Calculated properties

LDA predicts that rutile-type ZrO$_{2}$ (remark: without LO-TO splitting) has a highest optical phonon frequency at Γ of 786 1/cm. As measured, ZrO2 (monoclinic, P21/c) has a highest zone-centre phonon of 753 cm⁻¹ (powder, Raman spectroscopy).
PET-OMAD-S (machine-learned potential) predicts that ZrHfO$_{4}$ (space group P-4m2, #115) (under an applied pressure of 12 GPa) has a lowest ω$_{opt}$(Γ) (< 0 if imaginary) of 138.2 1/cm.
r2SCAN gives La$_{2}$MnAlO$_{6}$ (space group P4/mmm, #123) (under an applied pressure of 8 GPa) (remark: doubtful) a total magnetic moment per atom of 0.40 μB/atom.
PET-OMAD-S+D3(BJ) (machine-learned potential) gives wurtzite InSb (space group P63mc) (+2.4% biaxial strain in the (11-20) plane) an energy difference ΔE with respect to the unstrained lattice of 9.022 meV per atom and an average in-plane stress (tensile positive) of 1.860 GPa.
PBEsol predicts that Hf$_{2}$ZrNbO$_{8}$ (space group Pmm2, #25) (-1% equibiaxial strain in (001)) has a volume of 10.6 Å^3/atom.
PBEsol predicts that InGa$_{3}$P$_{4}$ (space group Cm, #8) (+3.6% equibiaxial strain in (100)) has a longest P–neighbour distance in the first coordination sphere of 2.565 Å and a strain along the (100) plane normal of -1.660 %.
PBE0@PBE gives Ba$_{3}$MgNb$_{2}$O$_{9}$ (space group P-3m1, #164) (ε_[0001] = -3.6%, uniaxial) a calculated energy gap of 5.19 eV.
LDA predicts that WSTe (space group R3m, #160) has a calculated energy gap of 0.46 eV.
PBEsol gives MnSe (space group P63/mmc) (+1% uniaxial strain along [0001]) a volume of 17.8 Å^3/atom. Measurements on unstrained MnSe (P63mc) find a volume of 24.70 Å³/atom (diffraction).
PBEsol gives Zn$_{3}$InAlO$_{6}$ (space group R3m, #160) a lowest ω$_{opt}$(Γ) (< 0 if imaginary) of 53.86 1/cm.
r2SCAN predicts that Hf$_{4}$Al$_{3}$ (space group P6/mmm, #191) (remark: doubtful: it includes the strain energy of another functional's geometry) has an E$_{f}$ of -0.44 eV per atom.
r2SCAN predicts that CrTi2VC4 (space group C2/m) (-1.6% biaxial strain in the (100) plane) has a N(E) within ~0.2 eV of E$_{F}$ of 0.423 states/eV per atom, an energy difference ΔE with respect to the unstrained lattice of 9.712 meV per atom and an average in-plane stress (tensile positive) of -10.69 GPa.
PBE+D3(BJ) gives W$_{2}$MoS$_{4}$Se$_{2}$ (space group P3m1, #156) (ε_[0001] = +2%, uniaxial) a unit-cell edge length a of 3.195 Å, a lattice parameter c of 18.78 Å, a mass density of 7.500 g/cm³, a mean distance to the closest neighbouring atom of 2.436 Å, a minimum first-shell distance around Se of 2.529 Å and a longest Se–neighbour distance in the first coordination sphere of 2.530 Å.
PBEsol gives rhombohedral Ni$_{3}$S$_{2}$ (ε_[11-20] = -2.4%, uniaxial) a lattice parameter c of 7.034 Å, a mass density of 6.255 g/cm³, a mean distance to the closest neighbouring atom of 2.196 Å, a minimum first-shell distance around Ni of 2.194 Å, a longest Ni–neighbour distance in the first coordination sphere of 2.510 Å and an average lateral strain of 0.851 %. In experiments on unstrained Ni3S2 (heazelwoodite, rhombohedral, R32), a = 5.746, c = 7.134 Å. In experiments on unstrained Ni3S2 (heazlewoodite, R32), the density is 5.82 g/cm³ (measured specific gravity, natural mineral).
MACE-MPA-0 (machine-learned potential) gives MgPb4SSe4 (space group I4mm) (+0.8% biaxial strain in the (110) plane) a volume of 28.6 Å^3/atom.
PBEsol predicts that HfCd$_{2}$ (space group P6$_{3}$/mmc, #194) (-2% equibiaxial strain in (0001)) has a N(E) within ~0.4 eV of E$_{F}$ of 0.939 states/eV per atom, an energy difference ΔE with respect to the unstrained lattice of 10.88 meV per atom and an average in-plane stress (tensile positive) of -4.363 GPa.
MACE-MPA-0 (machine-learned potential) predicts that A15 Mo$_{3}$Ir (+2.4% equibiaxial strain in (001)) has a volume of 15.6 Å^3/atom.
PET-OMat-S (machine-learned potential) gives PdFeCo$_{3}$Ni$_{3}$ (space group P4mm, #99) a lowest ω$_{opt}$(Γ) (< 0 if imaginary) of 123.2 1/cm.
MS2 gives CO$_{2}$ (space group P4$_{2}$/mnm, #136) (remark: doubtful: it includes the strain energy of another functional's geometry) a ΔE relative to P6422 of 793.4 meV per atom.
PBE+D3(BJ) predicts that Ga4NPAs2 (space group Pmm2) (remark: doubtful) has a N(E) within ~0.2 eV of E$_{F}$ of 0.196 states/eV per atom.
MACE-MPA-0 (machine-learned potential) gives Bi$_{2}$LuAlO$_{6}$ (space group P4/mmm, #123) (remark: without LO-TO splitting) a highest optical phonon frequency at Γ of 776 1/cm.
PBE predicts that Al3PNSb (space group P3m1) has an incompressibility of 70 GPa.
PBE gives Al$_{2}$GeSiO$_{7}$ (space group Cm, #8) a mass density of 3.747 g/cm³, a mean distance to the closest neighbouring atom of 1.713 Å, a unit-cell edge length a of 6.422 Å, a length of lattice vector b of 7.881 Å, a lattice parameter c of 4.965 Å and a ∠(a, c) of the conventional cell of 109.8 deg.
PET-OMat-S (machine-learned potential) predicts that CrTiVN$_{3}$ (space group P-3m1, #164) has an E$_{f}$ of -1.09 eV per atom.
SCAN predicts that HgGeSe2 (space group Pmn21) (+2.4% biaxial strain in the (001) plane) (remark: doubtful: it relaxed to a cell whose proportions differ from the given one's by over 8%) has an energy difference ΔE with respect to the unstrained lattice of 3.870 meV per atom and an average in-plane stress (tensile positive) of 1.194 GPa.
PBE predicts that Cu3Au-type Ni$_{3}$Mn has a total magnetic moment per atom of 1.22 μB/atom. Experimentally, it has a saturation moment per atom of 1.1 μB (Cu3Au(L1_2) type, ordered, extrapolated to 0 K, highest reported value).
PW91 predicts that rock-salt AgBr (space group Fm-3m) (+1% biaxial strain in the (111) plane, other dimensions held) (remark: without LO-TO splitting) has a highest optical phonon frequency at Γ of 64 1/cm. Measurements on unstrained AgBr (Fm-3m) find a highest zone-centre phonon of 85 cm⁻¹ (25 K, far-infrared reflection).
MACE-MPA-0 (machine-learned potential) predicts that Li$_{2}$TaNbO$_{6}$ (space group R-3, #148) (-2% equibiaxial strain in (10-10)) has an energy difference ΔE with respect to the unstrained lattice of 8.352 meV per atom and an average in-plane stress (tensile positive) of -6.132 GPa.
MACE-MPA-0 (machine-learned potential) predicts that NbWFe$_{2}$Ga$_{4}$Ge$_{4}$ (space group I-42m, #121) (remark: not the ground state; without LO-TO splitting) has a highest optical phonon frequency at Γ of 245 1/cm.
r2SCAN+rVV10 predicts that BiFeTe3 (space group Pm-3m) has a calculated energy gap of 0.00 eV.
LDA gives Pb2SSe (space group R-3m) (+0.75% biaxial strain in the (0001) plane) a calculated lowest direct bandgap of 0.355 eV. Measurements on unstrained PbS0.5Se0.5 (alloy, Fm-3m) find a band gap of 0.33 eV (300 K).
PET-OMAD-S+D3(BJ) (machine-learned potential) gives Cd$_{5}$Hg$_{2}$SeTe$_{6}$ (space group Imm2, #44) an incompressibility of 46 GPa.